Benchmark for Tm2SiO5 (P21/c)

### Volume
| source | value | notes |
|---|---|---|
| B3LYP | 12.62 Å³/atom | calculated |
| r2SCAN | 12.06 Å³/atom | calculated |
| expt. | 12.20 Å³/atom | diffraction |